Relaxed structures from a DFT study of Sr on Hf's site in HfZrO4 (Cmmm)

They can include metastable forms and reference structures, such as a clean host or a free molecule. Learned potentials proposed many of the starting structures, and made any amorphous part.

A periodic cell (Hf11O48SrZr12, charge -2), relaxed in r2SCAN with forces of up to 0.18 eV/Å left:
72
Lattice="6.855 -6.8707 0 -6.855 -6.8707 0 0 0 -9.7154" pbc="T T T"
Zr 0 -10.308 -8.08
O -3.417 -8.993 -8.094
O 3.416 -8.992 -8.095
O 0.002 -8.182 -8.089
Zr -3.39 -6.873 -8.102
Zr 3.391 -6.873 -8.1
O 0.001 -5.561 -8.089
O -3.415 -4.753 -8.095
O 3.418 -4.753 -8.095
Zr -0.001 -3.431 -8.081
O -0.001 -12.288 -7.828
O 0.002 -1.452 -7.83
O -1.361 -10.225 -6.456
O 1.363 -10.227 -6.457
O -4.748 -6.872 -6.482
Hf 0.001 -6.87 -6.472
O 4.75 -6.873 -6.482
O -1.361 -3.517 -6.457
O 1.363 -3.518 -6.457
Hf -3.427 -3.438 -6.474
Hf 3.428 -3.438 -6.473
Hf 0 0 -6.455
O -2.064 -6.873 -6.445
O 2.065 -6.872 -6.445
O 0.001 -12.388 -4.858
Zr 0.001 -10.301 -4.858
O -3.476 -8.986 -4.858
O 3.476 -8.986 -4.858
O 0.001 -8.188 -4.858
Zr -3.439 -6.873 -4.858
Zr 3.439 -6.873 -4.858
O 0.001 -5.555 -4.858
O -3.475 -4.76 -4.858
O 3.476 -4.76 -4.858
Zr 0.001 -3.442 -4.858
O 0.002 -1.356 -4.858
O -1.362 -10.226 -3.259
O 1.363 -10.227 -3.26
O -2.064 -6.873 -3.271
O 2.066 -6.872 -3.271
O -1.361 -3.517 -3.26
O 1.363 -3.518 -3.259
Hf 0.002 -0.002 -3.26
O -4.748 -6.873 -3.233
Hf 0.001 -6.872 -3.244
O 4.75 -6.873 -3.235
Hf -3.427 -3.438 -3.243
Hf 3.428 -3.438 -3.243
O 0 -12.288 -1.888
O 0 -1.453 -1.884
Zr 0 -10.308 -1.636
O -3.416 -8.992 -1.622
O 3.416 -8.993 -1.622
O 0.002 -8.182 -1.627
Zr -3.388 -6.873 -1.615
Zr 3.393 -6.873 -1.616
O -0.001 -5.56 -1.628
O -3.414 -4.753 -1.621
O 3.418 -4.754 -1.621
Zr 0 -3.432 -1.636
Sr 0.002 -13.734 0
O -1.346 -10.332 -0.001
O 1.347 -10.334 0
O -4.567 -6.873 -0.001
O -2.027 -6.874 0
Hf 0.002 -6.87 0
O 2.03 -6.87 -0.001
O 4.57 -6.878 0
Hf -3.427 -3.437 -0.001
O -1.347 -3.412 0
O 1.348 -3.413 -0.001
Hf 3.427 -3.437 -0.001

A periodic cell (Hf11O48SrZr12), relaxed in r2SCAN with forces of up to 0.16 eV/Å left:
72
Lattice="6.855 -6.8707 0 -6.855 -6.8707 0 0 0 -9.7154" pbc="T T T"
O -1.329 -10.351 -9.69
Hf 3.464 -10.251 -9.703
O -2.217 -6.885 -9.71
O 4.514 -6.751 -9.708
O -5.197 -6.167 -8.873
O 0.512 -12.475 -8.127
Zr 0.069 -10.236 -8.115
O -3.458 -8.919 -8.112
O 3.407 -8.933 -8.085
O -0.03 -8.213 -8.087
Zr 3.308 -6.821 -8.125
O -0.067 -5.62 -8.126
O -3.236 -4.672 -8.081
O 3.351 -4.709 -8.11
Zr 0.01 -3.518 -8.071
Zr -3.397 -6.79 -8.001
O 0 -1.544 -7.758
O -1.322 -10.403 -6.562
O 4.776 -6.778 -6.559
Hf -3.431 -10.284 -6.488
O 1.372 -10.261 -6.473
Hf 3.467 -10.262 -6.467
Hf 0.002 -6.856 -6.452
O -4.771 -6.894 -6.407
O 2.05 -6.855 -6.426
O -2.1 -6.83 -6.448
O 1.372 -3.576 -6.449
O -1.338 -3.538 -6.431
Hf -0.008 -0.101 -6.439
O 0.007 -12.42 -4.901
Zr -0.003 -10.342 -4.875
O -3.425 -8.962 -4.869
O -0.055 -8.228 -4.895
Zr -3.486 -6.833 -4.881
Zr 3.497 -6.829 -4.881
O -3.476 -4.732 -4.858
O 3.498 -4.73 -4.868
O 0.004 -1.362 -4.885
O 3.511 -8.944 -4.848
O -0.024 -5.6 -4.847
Zr 0 -3.476 -4.85
Hf -0.002 -13.719 -3.266
Hf -3.422 -10.285 -3.257
O 1.353 -10.257 -3.271
Hf 0.062 -6.95 -3.264
O -2.052 -6.873 -3.289
O 2.078 -6.871 -3.303
O -1.366 -3.577 -3.263
O 1.385 -3.605 -3.289
O -1.348 -10.288 -3.249
Hf 3.439 -10.268 -3.243
O -4.728 -6.827 -3.216
O 4.757 -6.826 -3.224
O 0.073 -1.557 -2.077
O 0.041 -12.401 -1.773
Zr -3.259 -6.822 -1.778
Zr 0.035 -3.52 -1.67
Zr 0.015 -10.415 -1.633
O 3.45 -8.951 -1.632
O -3.488 -8.91 -1.602
O -0.076 -8.234 -1.638
Zr 3.37 -6.824 -1.623
O -0.078 -5.631 -1.636
O -3.442 -4.751 -1.582
O 3.402 -4.705 -1.624
Sr -0.155 -0.46 -0.083
Hf -3.414 -10.277 0.001
O 1.38 -10.251 -0.017
Hf -0.076 -6.936 -0.035
O 1.948 -6.879 -0.031
O 1.341 -3.393 -0.007
O -1.302 -3.295 -0.033

A periodic cell (Hf11O48SrZr12, charge +1, atomic moments summing to 0.9 μB), relaxed in r2SCAN with forces of up to 0.63 eV/Å left:
72
Lattice="6.855 -6.8707 0 -6.855 -6.8707 0 0 0 -9.7154" pbc="T T T"
O -1.355 -10.359 -9.693
O -2.196 -6.886 -9.694
O 4.572 -6.809 -9.714
O -5.148 -5.89 -8.816
O 0.567 -12.415 -8.068
Zr 0.003 -10.152 -8.122
O 3.403 -8.963 -8.088
O -3.477 -8.941 -8.119
O -0.061 -8.168 -8.087
Zr 3.354 -6.839 -8.13
O -0.058 -5.6 -8.124
O -3.299 -4.736 -8.1
O 3.354 -4.731 -8.119
Zr -0.007 -3.502 -8.082
Zr -3.294 -6.884 -7.947
O 0.043 -1.515 -7.782
O -1.35 -10.389 -6.553
O 4.804 -6.792 -6.551
O 1.349 -10.282 -6.512
Hf 3.425 -10.251 -6.452
O 1.347 -3.587 -6.455
O -1.377 -3.548 -6.462
Hf 3.393 -3.449 -6.48
O -4.747 -6.925 -6.448
O 2.08 -6.862 -6.444
O -2.07 -6.849 -6.408
Hf 0.048 -6.831 -6.446
Hf 0.007 -0.139 -6.392
O 0.048 -12.43 -4.897
Zr -0.025 -10.344 -4.879
O -3.455 -8.975 -4.879
O 3.486 -8.958 -4.855
O -0.008 -8.231 -4.913
Zr -3.522 -6.85 -4.858
Zr 3.499 -6.835 -4.877
O -3.507 -4.749 -4.869
O 3.476 -4.742 -4.864
Zr -0.019 -3.496 -4.854
O 0.019 -1.375 -4.86
O -0.001 -5.598 -4.838
O -1.366 -10.286 -3.265
O 1.331 -10.252 -3.272
Hf 3.409 -10.296 -3.253
Hf 0.083 -6.968 -3.271
O -2.032 -6.889 -3.335
O 2.097 -6.884 -3.293
O -1.391 -3.579 -3.277
O 1.357 -3.589 -3.284
Hf 3.405 -3.412 -3.259
Hf 0.009 -13.709 -3.244
O -4.709 -6.846 -3.176
O 4.775 -6.823 -3.24
O 0.031 -1.541 -2.047
O 0.053 -12.387 -1.761
Zr -3.183 -6.84 -1.781
O -0.093 -5.625 -1.653
Zr -0.01 -3.508 -1.675
Zr -0.008 -10.394 -1.64
O 3.439 -8.967 -1.65
O -3.482 -8.915 -1.599
O -0.094 -8.22 -1.631
Zr 3.41 -6.83 -1.631
O -3.458 -4.771 -1.582
O 3.402 -4.719 -1.632
Sr -0.067 -0.407 -0.083
O 1.343 -10.207 -0.013
Hf 3.424 -10.227 -0.028
Hf -0.037 -6.893 -0.044
O 1.983 -6.88 -0.034
O 1.316 -3.391 -0.023
Hf 3.408 -3.433 -0.014
O -1.342 -3.331 -0.018

A periodic cell (Hf23O96SrZr24, charge -2), relaxed in r2SCAN:
144
Lattice="-13.71 0 0 -6.855 -6.8707 9.7154 -6.855 6.8707 9.7154" pbc="T T T"
O -11.418 0 0
O -8.883 0.001 0
Hf -6.855 0.001 0
Zr -10.254 0 1.616
Zr -3.456 0 1.616
O -15.815 0 3.255
Hf -13.71 0 3.294
O -11.605 0.001 3.254
O -8.919 0 3.274
Hf -6.855 0 3.252
O -4.791 0.001 3.274
Zr -6.855 -3.431 4.855
O -17.113 -2.112 4.85
O -10.307 -2.112 4.85
O -13.709 -1.34 4.942
O -6.855 -1.319 4.855
Zr -17.132 0 4.853
Zr -10.288 0 4.853
O -13.71 1.341 4.942
O -6.855 1.321 4.855
O -17.113 2.113 4.85
O -10.307 2.113 4.85
Zr -6.855 3.431 4.855
O -8.215 -3.357 6.447
O -5.495 -3.357 6.447
O -8.215 3.359 6.447
O -5.495 3.359 6.447
Hf -17.143 -3.425 6.475
O -15.059 -3.445 6.486
O -12.361 -3.446 6.486
Hf -10.277 -3.426 6.475
O -15.795 0 6.496
Hf -13.71 0.001 6.504
O -11.625 0.001 6.495
O -8.937 0.001 6.483
Hf -6.855 0.001 6.485
O -4.774 0.001 6.482
Hf -17.143 3.427 6.475
O -15.059 3.447 6.486
O -12.361 3.446 6.486
Hf -10.277 3.427 6.475
O -6.855 -5.426 7.793
O -6.854 5.428 7.795
O -13.71 -5.547 8.089
O -17.127 -4.75 8.081
O -10.292 -4.751 8.081
Zr -6.855 -3.451 8.079
Zr -13.71 -3.446 8.095
O -17.14 -2.112 8.11
O -10.28 -2.112 8.11
O -13.71 -1.332 8.118
O -6.855 -1.311 8.097
Zr -17.144 0.001 8.097
Zr -10.277 0.001 8.097
O -13.71 1.333 8.118
O -6.855 1.313 8.097
O -17.14 2.114 8.11
O -10.28 2.114 8.11
Zr -13.71 3.447 8.095
Zr -6.855 3.454 8.079
O -17.127 4.751 8.081
O -10.293 4.751 8.081
O -13.71 5.548 8.089
O -11.681 -6.869 9.715
Sr -6.855 -6.867 9.716
O -19.222 -3.484 9.716
Hf -17.143 -3.454 9.716
O -15.059 -3.451 9.715
O -12.361 -3.452 9.716
Hf -10.277 -3.454 9.716
O -8.198 -3.483 9.715
O -18.484 0.001 9.716
O -15.793 0 9.716
Hf -13.71 0.001 9.716
O -11.627 0.001 9.716
O -8.936 0.001 9.715
Hf -6.855 0.002 9.716
O -19.222 3.483 9.716
Hf -17.143 3.455 9.716
O -15.059 3.453 9.715
O -12.361 3.452 9.716
Hf -10.277 3.455 9.716
O -8.198 3.484 9.715
O -9.146 6.868 9.716
O -13.71 -5.547 11.342
Zr -13.71 -3.446 11.336
O -17.14 -2.112 11.321
O -10.28 -2.112 11.321
O -20.565 -1.311 11.334
O -13.71 -1.332 11.313
Zr -17.143 0.001 11.335
Zr -10.276 0.001 11.334
O -20.565 1.313 11.334
O -13.71 1.333 11.313
O -17.139 2.114 11.321
O -10.279 2.114 11.321
Zr -13.71 3.447 11.336
O -13.71 5.548 11.342
O -17.127 -4.75 11.35
O -10.292 -4.75 11.35
Zr -20.565 -3.451 11.352
Zr -20.565 3.454 11.352
O -17.127 4.751 11.35
O -10.293 4.751 11.351
O -20.566 -5.425 11.638
O -20.564 5.428 11.636
O -15.059 -3.445 12.945
O -12.361 -3.445 12.945
O -22.646 0 12.949
Hf -20.565 0.001 12.946
O -18.483 0.001 12.948
O -15.795 0 12.935
Hf -13.71 0.001 12.927
O -11.625 0.001 12.935
O -15.059 3.447 12.945
O -12.361 3.446 12.945
O -21.925 -3.356 12.984
O -19.205 -3.357 12.984
Hf -17.143 -3.425 12.956
Hf -10.277 -3.425 12.956
O -21.924 3.36 12.984
O -19.205 3.359 12.984
Hf -17.143 3.427 12.956
Hf -10.277 3.427 12.956
O -13.71 -1.34 14.489
O -13.71 1.341 14.489
Zr -20.565 -3.431 14.576
O -17.113 -2.112 14.581
O -10.307 -2.112 14.581
O -20.564 -1.319 14.576
Zr -17.132 0.001 14.578
Zr -10.288 0.001 14.578
O -20.565 1.321 14.576
O -17.113 2.113 14.581
O -10.306 2.114 14.581
Zr -20.565 3.432 14.576
Hf -13.71 0 16.137
O -22.628 0 16.157
Hf -20.565 0 16.179
O -18.501 0.001 16.157
O -15.815 0 16.177
O -11.605 0.001 16.177
Zr -23.964 0 17.815
Zr -17.165 0 17.815

A periodic cell (Hf23O96SrZr24), relaxed in r2SCAN with forces of up to 0.15 eV/Å left:
144
Lattice="-13.71 0 0 -6.855 -6.8707 9.7154 -6.855 6.8707 9.7154" pbc="T T T"
Zr -3.527 0 1.607
Zr -10.257 0.062 1.765
O -15.774 0.066 3.196
Hf -13.693 -0.118 3.347
O -8.944 0.019 3.303
Hf -6.849 -0.005 3.261
O -4.797 -0.013 3.292
O -11.61 -0.035 3.381
O -17.087 -2.121 4.848
O -6.875 -1.35 4.845
Zr -17.093 -0.001 4.847
O -10.281 -2.114 4.87
O -13.718 -1.371 4.941
Zr -10.275 0.01 4.934
O -13.703 1.297 4.924
O -6.865 1.287 4.861
O -17.088 2.104 4.862
O -10.294 2.121 4.862
Zr -13.698 3.385 4.859
Zr -6.836 3.417 4.857
O -5.496 -3.419 6.447
O -8.207 3.301 6.442
O -5.471 3.27 6.433
O -15.059 -3.485 6.494
O -12.357 -3.479 6.482
O -8.196 -3.451 6.471
Hf -17.142 -3.424 6.475
Hf -10.268 -3.436 6.478
Hf -6.831 -0.061 6.476
O -15.782 -0.004 6.492
Hf -13.705 -0.009 6.53
O -11.623 -0.005 6.528
O -8.914 -0.017 6.525
O -4.749 -0.02 6.462
Hf -17.14 3.421 6.471
O -15.055 3.433 6.483
O -12.361 3.431 6.486
Hf -10.262 3.424 6.487
O -6.785 5.312 7.635
O -6.792 -5.562 7.921
O -13.79 -5.586 8.086
O -17.163 -4.783 8.11
O -10.309 -4.758 8.083
Zr -6.834 -3.572 8.087
Zr -13.689 -3.463 8.099
O -17.112 -2.122 8.102
O -10.261 -2.127 8.115
O -13.707 -1.35 8.113
O -6.837 -1.384 8.086
Zr -17.133 -0.002 8.094
Zr -10.264 -0.011 8.119
O -6.831 1.247 8.104
O -13.713 1.317 8.122
O -17.131 2.129 8.116
O -10.262 2.11 8.127
Zr -6.838 3.347 8.052
Zr -13.708 3.423 8.099
O -17.207 4.809 8.1
O -10.279 4.762 8.088
O -13.792 5.535 8.095
Sr -6.99 6.393 9.649
O -9.181 -6.796 9.731
O -12.348 -3.472 9.717
Hf -10.257 -3.466 9.717
O -19.184 -3.438 9.713
Hf -17.105 -3.436 9.74
O -15.035 -3.443 9.705
Hf -6.832 -0.082 9.681
O -18.476 -0.016 9.709
O -15.792 -0.004 9.716
Hf -13.712 -0.022 9.723
O -11.622 -0.017 9.721
O -8.91 -0.036 9.714
O -19.237 3.501 9.716
Hf -17.145 3.467 9.723
O -15.069 3.463 9.712
O -12.36 3.461 9.715
Hf -10.274 3.457 9.718
O -8.173 3.548 9.704
O -11.761 6.843 9.705
O -15.955 6.86 9.723
Hf -13.799 6.852 9.725
O -8.166 -3.544 9.75
O -18.918 -6.181 10.615
O -13.768 -5.57 11.335
O -10.34 -4.768 11.341
Zr -13.695 -3.458 11.338
Zr -20.489 -3.397 11.325
O -17.145 -2.093 11.332
O -10.239 -2.131 11.333
O -20.537 -1.37 11.347
O -13.707 -1.35 11.311
Zr -17.146 0.018 11.328
Zr -10.252 -0.013 11.3
O -20.563 1.243 11.313
O -13.719 1.322 11.304
O -17.147 2.137 11.321
O -10.255 2.106 11.309
Zr -13.714 3.429 11.335
O -17.201 4.806 11.336
O -13.776 5.543 11.342
O -20.07 -5.633 11.355
O -16.956 -4.698 11.394
Zr -20.562 3.34 11.367
O -10.283 4.755 11.359
O -20.564 5.319 11.729
O -21.867 -3.574 12.901
O -12.338 -3.489 12.941
Hf -10.262 -3.465 12.946
O -22.641 -0.018 12.94
O -15.795 -0.002 12.933
Hf -13.726 -0.019 12.916
O -11.63 -0.004 12.89
O -15.068 3.438 12.938
O -12.363 3.434 12.941
O -19.187 -3.419 12.978
Hf -17.098 -3.397 12.979
O -15.025 -3.419 12.963
Hf -20.553 -0.016 12.964
O -18.48 -0.008 12.959
O -21.925 3.286 12.994
O -19.208 3.296 13.001
Hf -17.152 3.449 12.964
Hf -10.277 3.41 12.954
O -13.678 -1.352 14.475
Zr -10.345 -0.009 14.485
O -13.698 1.318 14.485
O -17.095 -2.098 14.608
O -10.277 -2.125 14.557
O -20.58 -1.364 14.56
Zr -17.103 0.011 14.573
O -20.566 1.274 14.586
O -17.108 2.115 14.571
O -10.309 2.095 14.579
Zr -20.574 3.374 14.588
Zr -13.718 3.417 14.567
O -22.619 -0.015 16.101
Hf -13.713 -0.002 16.126
Hf -20.512 -0.048 16.179
O -18.501 -0.009 16.156
O -15.808 0.014 16.202
O -11.582 0.009 16.165
Zr -23.828 0.024 17.618
Zr -17.194 0.011 17.822

A periodic cell (Hf11O48SrZr12), relaxed in HSE06 with forces of up to 0.10 eV/Å left:
72
Lattice="6.855 -6.8707 0 -6.855 -6.8707 0 0 0 -9.7154" pbc="T T T"
O -1.318 -10.352 -9.69
Hf 3.463 -10.256 -9.706
O -2.24 -6.882 -9.711
O 4.507 -6.763 -9.708
O -5.208 -6.159 -8.862
O 0.527 -12.482 -8.137
Zr 0.07 -10.236 -8.118
O -3.464 -8.912 -8.111
O 3.406 -8.929 -8.088
O -0.034 -8.223 -8.09
Zr 3.312 -6.824 -8.125
O -0.065 -5.612 -8.124
O -3.239 -4.68 -8.076
O 3.353 -4.718 -8.112
Zr 0.013 -3.515 -8.075
Zr -3.399 -6.787 -7.999
O -0.001 -1.549 -7.766
O -1.31 -10.4 -6.56
O 4.765 -6.785 -6.554
Hf -3.43 -10.283 -6.49
O 1.359 -10.264 -6.477
Hf 3.468 -10.259 -6.467
Hf 0.005 -6.857 -6.454
O -2.114 -6.833 -6.451
O 1.361 -3.576 -6.45
O -4.756 -6.89 -6.401
O 2.063 -6.857 -6.429
O -1.326 -3.535 -6.435
Hf -0.006 -0.103 -6.436
O 0.008 -12.412 -4.899
Zr -0.003 -10.342 -4.877
O -3.427 -8.956 -4.869
O -0.048 -8.233 -4.894
Zr -3.481 -6.834 -4.874
Zr 3.494 -6.827 -4.88
O -3.473 -4.739 -4.859
O 3.492 -4.738 -4.87
Zr 0.001 -3.478 -4.854
O 0.008 -1.371 -4.884
O 3.507 -8.936 -4.848
O -0.02 -5.595 -4.85
Hf -0.002 -13.716 -3.261
Hf -3.424 -10.286 -3.256
O -1.338 -10.295 -3.254
O 1.341 -10.26 -3.271
O -2.059 -6.87 -3.285
Hf 0.068 -6.948 -3.261
O 2.091 -6.87 -3.298
O -1.353 -3.569 -3.268
O 1.37 -3.6 -3.288
Hf 3.437 -10.27 -3.244
O -4.717 -6.83 -3.219
O 4.747 -6.826 -3.227
O 0.068 -1.555 -2.058
O 0.036 -12.392 -1.767
Zr -3.256 -6.823 -1.783
Zr 0.03 -3.512 -1.671
Zr 0.012 -10.416 -1.637
O -3.484 -8.905 -1.607
O 3.453 -8.946 -1.632
O -0.078 -8.237 -1.637
Zr 3.375 -6.825 -1.62
O -0.076 -5.621 -1.633
O -3.443 -4.76 -1.589
O 3.403 -4.715 -1.624
Sr -0.154 -0.448 -0.076
Hf -3.416 -10.272 -0.001
O 1.366 -10.246 -0.02
Hf -0.07 -6.932 -0.035
O 1.962 -6.879 -0.03
O 1.329 -3.393 -0.011
O -1.294 -3.31 -0.032

A periodic cell (Hf11O48SrZr12, charge -2), relaxed in HSE06 with forces of up to 0.28 eV/Å left:
72
Lattice="6.855 -6.8707 0 -6.855 -6.8707 0 0 0 -9.7154" pbc="T T T"
Zr 0 -10.316 -8.077
O -3.414 -8.987 -8.094
O 3.414 -8.987 -8.093
O 0.002 -8.191 -8.09
Zr -3.398 -6.873 -8.107
Zr 3.4 -6.873 -8.109
O 0 -5.552 -8.089
O -3.413 -4.759 -8.094
O 3.416 -4.759 -8.094
Zr 0 -3.424 -8.078
O -0.001 -12.283 -7.837
O 0.001 -1.458 -7.841
O -1.351 -10.225 -6.454
O 1.352 -10.227 -6.455
O -4.734 -6.872 -6.482
Hf 0.001 -6.871 -6.471
O 2.08 -6.872 -6.451
O 4.735 -6.873 -6.482
O -1.35 -3.517 -6.455
O 1.351 -3.517 -6.455
Hf -3.427 -3.438 -6.473
Hf 3.428 -3.437 -6.473
Hf 0 -0.001 -6.467
O -2.077 -6.873 -6.45
O 0.001 -12.388 -4.858
Zr 0.001 -10.306 -4.858
O -3.475 -8.978 -4.858
O 3.475 -8.978 -4.858
O 0.002 -8.195 -4.858
Zr -3.438 -6.873 -4.859
Zr 3.439 -6.873 -4.858
O 0.001 -5.548 -4.858
O -3.474 -4.767 -4.858
O 3.475 -4.767 -4.858
Zr 0.001 -3.437 -4.858
O 0.001 -1.356 -4.858
O -1.35 -10.226 -3.262
O 1.352 -10.227 -3.262
O -2.078 -6.873 -3.267
O 2.08 -6.872 -3.265
O -1.35 -3.516 -3.262
O 1.351 -3.517 -3.261
O -4.734 -6.872 -3.234
Hf 0.001 -6.872 -3.245
O 4.735 -6.873 -3.235
Hf -3.427 -3.437 -3.244
Hf 3.428 -3.437 -3.244
Hf 0.001 -0.001 -3.249
O 0 -12.284 -1.879
O 0.001 -1.458 -1.875
Zr 0 -10.317 -1.638
O -3.413 -8.987 -1.622
O 3.413 -8.987 -1.623
O 0.002 -8.191 -1.626
Zr -3.397 -6.873 -1.608
Zr 3.401 -6.872 -1.607
O 0 -5.552 -1.627
O -3.413 -4.759 -1.622
O 3.416 -4.759 -1.622
Zr 0.001 -3.425 -1.638
Sr 0.001 -13.738 0
O -1.334 -10.33 -0.001
O 1.335 -10.332 0
O -4.559 -6.873 0
O -2.037 -6.874 0
Hf 0.001 -6.87 0
O 2.038 -6.871 0
O 4.562 -6.877 0
Hf -3.427 -3.437 0
O -1.335 -3.414 0
O 1.336 -3.415 0
Hf 3.428 -3.437 0

A periodic cell (Hf11O48SrZr12, charge -1, net moment 1 μB), relaxed in HSE06:
72
Lattice="6.855 -6.8707 0 -6.855 -6.8707 0 0 0 -9.7154" pbc="T T T"
O -1.329 -10.337 -9.693
O 1.33 -10.333 -9.694
O -4.564 -6.837 -9.713
O 4.566 -6.837 -9.713
Sr 0.001 -0.102 -9.705
Zr 0 -10.124 -8.097
O -3.412 -8.979 -8.094
O 3.414 -8.979 -8.094
O 0.001 -8.139 -8.096
Zr -3.378 -6.868 -8.116
Zr 3.38 -6.868 -8.115
O 0.001 -5.547 -8.096
O -3.396 -4.757 -8.103
O 3.398 -4.757 -8.102
Zr 0 -3.452 -8.08
O 0.004 -12.283 -7.801
O -0.001 -1.482 -7.816
O -1.339 -10.269 -6.497
O 1.341 -10.272 -6.498
O -4.771 -6.835 -6.51
Hf 0.001 -6.828 -6.453
O 4.772 -6.835 -6.51
Hf -3.416 -3.444 -6.481
Hf 3.417 -3.444 -6.48
O -2.077 -6.859 -6.447
O 2.079 -6.859 -6.447
O -1.346 -3.533 -6.449
O 1.347 -3.532 -6.449
Hf 0.001 -0.136 -6.362
O 0 -12.411 -4.853
Zr 0.001 -10.339 -4.869
O -3.476 -8.969 -4.878
O 3.477 -8.969 -4.878
O 0.002 -8.217 -4.893
Zr -3.437 -6.86 -4.86
Zr 3.439 -6.86 -4.86
O -3.483 -4.76 -4.859
O 3.485 -4.76 -4.859
O 0.001 -5.569 -4.833
Zr 0.001 -3.49 -4.844
O 0.001 -1.394 -4.809
O -1.338 -10.239 -3.266
O 1.34 -10.239 -3.266
O -2.08 -6.884 -3.281
O 2.082 -6.884 -3.28
O -1.353 -3.52 -3.262
O 1.355 -3.521 -3.262
Hf 0.001 -13.723 -3.219
Hf -3.426 -10.291 -3.248
Hf 3.428 -10.291 -3.248
O -4.739 -6.868 -3.238
Hf 0.001 -6.938 -3.247
O 4.741 -6.868 -3.238
O 0.002 -1.469 -1.884
O 0.002 -12.305 -1.822
O 0.001 -5.561 -1.661
Zr 0.001 -10.334 -1.636
O -3.412 -8.977 -1.621
O 3.414 -8.977 -1.621
O 0 -8.202 -1.607
Zr -3.403 -6.861 -1.619
Zr 3.404 -6.86 -1.619
O -3.415 -4.749 -1.631
O 3.417 -4.749 -1.631
Zr 0.001 -3.437 -1.645
O -2.037 -6.872 -0.008
O 2.039 -6.872 -0.008
Hf 0.001 -6.813 -0.039
Hf -3.42 -3.436 -0.005
O -1.33 -3.409 -0.003
O 1.331 -3.41 -0.003
Hf 3.422 -3.436 -0.005

A periodic cell (Hf11O48SrZr12, charge +1, net moment 1 μB), relaxed in HSE06 with forces of up to 0.12 eV/Å left:
72
Lattice="6.855 -6.8707 0 -6.855 -6.8707 0 0 0 -9.7154" pbc="T T T"
O -1.34 -10.364 -9.694
O -2.217 -6.874 -9.704
O -5.218 -5.868 -8.807
O 0.582 -12.415 -8.088
Zr -0.005 -10.125 -8.123
O 3.413 -8.954 -8.09
O -3.476 -8.921 -8.123
O -0.081 -8.161 -8.091
Zr 3.357 -6.842 -8.127
O -0.057 -5.588 -8.123
O -3.306 -4.742 -8.093
O 3.359 -4.735 -8.118
Zr -0.008 -3.5 -8.082
Zr -3.277 -6.855 -7.947
O 0.047 -1.513 -7.802
O -1.336 -10.382 -6.55
O 1.331 -10.287 -6.521
Hf 3.433 -10.272 -6.468
O -4.738 -6.913 -6.459
O 4.792 -6.799 -6.547
O 1.337 -3.576 -6.456
O -1.352 -3.533 -6.454
Hf 3.396 -3.441 -6.483
O 2.092 -6.868 -6.447
O -2.08 -6.85 -6.41
Hf 0.055 -6.826 -6.447
Hf -0.002 -0.159 -6.379
O 0.049 -12.427 -4.9
Zr -0.014 -10.345 -4.883
O -3.452 -8.967 -4.875
O 3.486 -8.957 -4.858
O -0.01 -8.237 -4.916
Zr -3.527 -6.852 -4.858
Zr 3.498 -6.844 -4.875
O -3.502 -4.76 -4.868
O 3.475 -4.751 -4.87
O 0.002 -5.594 -4.838
Zr -0.017 -3.505 -4.85
O 0.022 -1.384 -4.85
O -1.347 -10.293 -3.264
O 1.323 -10.253 -3.271
Hf 0.088 -6.976 -3.272
O -2.038 -6.885 -3.341
O 2.109 -6.89 -3.293
O -1.375 -3.577 -3.273
O 1.35 -3.588 -3.28
Hf 3.412 -3.42 -3.259
Hf 0.009 -13.698 -3.237
Hf 3.412 -10.297 -3.249
O -4.698 -6.85 -3.182
O 4.762 -6.825 -3.236
O 0.036 -1.543 -2.038
Zr -3.177 -6.846 -1.795
O 0.061 -12.385 -1.741
O -0.083 -5.617 -1.659
Zr -0.004 -3.505 -1.675
Zr -0.001 -10.393 -1.638
O 3.439 -8.967 -1.64
O -3.477 -8.909 -1.605
O -0.098 -8.225 -1.628
Zr 3.399 -6.84 -1.629
O -3.464 -4.789 -1.583
O 3.4 -4.731 -1.628
Sr -0.109 -0.428 -0.09
Hf 3.43 -10.254 -0.008
O 1.329 -10.207 -0.005
Hf -0.037 -6.876 -0.048
O 1.99 -6.88 -0.028
O 4.556 -6.809 -0.001
O 1.309 -3.391 -0.021
Hf 3.412 -3.426 -0.013
O -1.325 -3.335 -0.021
